{"formula": "Be₂CdHgMg₄Se₈", "sg": "Pm, No. 6", "xc": "PET-MAD-S 1.6 (machine-learned potential)", "minimum optical phonon frequency ω_min at the Γ point (imaginary modes negative) [1/cm]": 20.79}
{"formula": "CSiWZr", "sg": "R3m, No. 160", "xc": "MACE-MPA-0 (machine-learned potential)", "minimum optical phonon frequency ω_min at the Γ point (imaginary modes negative) [1/cm]": 90.40}
{"formula": "CdHg₂Se₅Zn₂", "sg": "R3m, No. 160", "xc": "Stillinger-Weber (force field)", "minimum optical phonon frequency ω_min at the Γ point (imaginary modes negative) [1/cm]": 30.65}
{"formula": "C₂CrN₃Zr₄", "sg": "I4mm, No. 107", "xc": "MACE-MPA-0 (machine-learned potential)", "remark": "not the ground state", "minimum optical phonon frequency ω_min at the Γ point (imaginary modes negative) [1/cm]": -140.4}
{"formula": "TiPtSi", "sg": "P-62m", "xc": "GGA-PBEsol", "minimum optical phonon frequency ω_min at the Γ point (imaginary modes negative) [1/cm]": 72.64}
{"formula": "PPt₃Sr₄", "sg": "Pmm2, No. 25", "xc": "HSE06", "minimum optical phonon frequency ω_min at the Γ point (imaginary modes negative) [1/cm]": 36.77}
{"formula": "C₁₀H₁₂N₂O₈S₂", "sg": "P-1, No. 2", "case": "under 1 GPa pressure", "xc": "rVV10", "minimum optical phonon frequency ω_min at the Γ point (imaginary modes negative) [1/cm]": 57.71}
{"formula": "Fe₄Pd₃Pt", "sg": "I4/mmm, No. 139", "xc": "EAM (force field)", "minimum optical phonon frequency ω_min at the Γ point (imaginary modes negative) [1/cm]": 95.44}
{"formula": "AlNb₆Pb", "sg": "Pm-3, No. 200", "xc": "GGA-PBEsol", "minimum optical phonon frequency ω_min at the Γ point (imaginary modes negative) [1/cm]": 56.27}
{"formula": "ordered In₀.₂₅Al₀.₇₅N", "sg": "Pm, No. 6", "case": "(001) plane strained biaxially by +2%", "xc": "GGA-PBEsol", "minimum optical phonon frequency ω_min at the Γ point (imaginary modes negative) [1/cm]": 135.5, "relative permittivity ε_r (electronic contribution, averaged over directions)": 5.363, "static refractive index n(0) averaged over directions": 2.316}
{"formula": "C₆H₁₀N₂₂O₄", "sg": "P-1, No. 2", "case": "under 3 GPa pressure", "xc": "HSE06+D3(BJ)", "minimum optical phonon frequency ω_min at the Γ point (imaginary modes negative) [1/cm]": 63.42}
{"formula": "Hf3Ti3CoSeS", "sg": "P-6", "xc": "GGA-PBEsol", "minimum optical phonon frequency ω_min at the Γ point (imaginary modes negative) [1/cm]": 100.5}
{"formula": "Na2CrO4", "sg": "R-3", "case": "+1% biaxial strain in the (0001) plane, other dimensions held", "xc": "r²SCAN", "minimum optical phonon frequency ω_min at the Γ point (imaginary modes negative) [1/cm]": 32.41, "relative permittivity ε_r (electronic contribution, averaged over directions)": 2.526, "static refractive index n(0) averaged over directions": 1.589, "birefringence (n_e − n_o)": 0.002, "experimental value": "unstrained Na2CrO4 (Cmcm): refractive index 1.765 (powder, at 589 nm, least principal value, grain immersion in white light)"}
{"formula": "Pb₂S₂SeZn", "sg": "C2, No. 5", "xc": "GGA-PBEsol", "minimum optical phonon frequency ω_min at the Γ point (imaginary modes negative) [1/cm]": 46.03}
{"formula": "CdCr₂O₆V", "sg": "R3, No. 146", "xc": "r²SCAN", "minimum optical phonon frequency ω_min at the Γ point (imaginary modes negative) [1/cm]": -1091}
{"formula": "C₁₃H₁₁Br₂N₂Sb", "sg": "Cm, No. 8", "xc": "r²SCAN", "minimum optical phonon frequency ω_min at the Γ point (imaginary modes negative) [1/cm]": 40.58, "relative permittivity ε_r (electronic contribution, averaged over directions)": 3.227, "static refractive index n(0) averaged over directions": 1.796}
{"formula": "Zr3TiSe8", "sg": "P-43m", "xc": "MACE-MPA-0 (machine-learned potential)", "minimum optical phonon frequency ω_min at the Γ point (imaginary modes negative) [1/cm]": 47.95}
{"formula": "C4H12F4O2Se2Sn2", "sg": "P-1", "xc": "r²SCAN+D3(BJ)", "minimum optical phonon frequency ω_min at the Γ point (imaginary modes negative) [1/cm]": 49.84}
{"formula": "Cl₆NiSn", "sg": "R-3, No. 148", "xc": "SevenNet-0 (machine-learned potential)", "minimum optical phonon frequency ω_min at the Γ point (imaginary modes negative) [1/cm]": 90.05}
{"formula": "TiSiSe", "sg": "P4/nmm", "case": "on the lattice of ZrSiSe", "xc": "GGA-PBEsol", "minimum optical phonon frequency ω_min at the Γ point (imaginary modes negative) [1/cm]": 105.3}
{"formula": "Co₂Ga₂Sn", "sg": "P-3m1, No. 164", "xc": "HSE06", "minimum optical phonon frequency ω_min at the Γ point (imaginary modes negative) [1/cm]": 121.3}
{"formula": "PtGe2SSe2", "sg": "P3m1", "xc": "PET-MAD-S 1.6 (machine-learned potential)", "minimum optical phonon frequency ω_min at the Γ point (imaginary modes negative) [1/cm]": -139.8}
{"formula": "Y8Au", "sg": "P-62m", "xc": "SevenNet-l3i5 (machine-learned potential)", "minimum optical phonon frequency ω_min at the Γ point (imaginary modes negative) [1/cm]": 46.35}
{"formula": "Ag₅ClS₂", "sg": "C2/m, No. 12", "xc": "GGA-PBEsol", "minimum optical phonon frequency ω_min at the Γ point (imaginary modes negative) [1/cm]": -36.64}